DFT results

| Formula | Symmetry | Method | Result | experiment |
|---|---|---|---|---|
| LiBeB<sub>3</sub>N<sub>4</sub> | R3m, No. 160 | DFT (PBE) | calculated energy band gap 3.9 eV | - |
| Ba<sub>3</sub>SrNb<sub>2</sub>O<sub>9</sub> | P-3m1, No. 164 | r²SCAN+rVV10 | V/N 15 Å^3/atom | Ba3SrNb2O9 (P63/mmc): volume = 16.33 Å³/atom (diffraction) |
| CsBiAsF<sub>7</sub> | P1, No. 1 | PBE0 | E<sub>f</sub> -2.5 eV per atom | - |
| (NF<sub>3</sub>)(BrF<sub>5</sub>) | Cm, No. 8 | r²SCAN+D4 | V/N 15 Å^3/atom | - |
| silver tantalate | R-3c, No. 167 | r2SCAN meta-GGA | calculated minimum direct energy gap 2.43 eV | - |
| CaLa2GeCl4 | P-3m1 | r²SCAN+rVV10 | mass per unit volume 3.79 g/cc; formation energy with respect to competing phases 30 meV per atom; cohesive energy 4.78 eV per atom | - |
| La<sub>2</sub>B<sub>3</sub>N<sub>3</sub> | P-62m, No. 189 | r2SCAN meta-GGA | highest zone-centre vibrational wavenumber excluding the longitudinal-optical (LO) shift 1356 cm⁻¹; min. optical phonon freq. -681 cm⁻¹ | - |
| Rb<sub>2</sub>Zn<sub>2</sub>TeS<sub>4</sub> | C2/m, No. 12 | r²SCAN+rVV10 | V/N 27 Å^3/atom | - |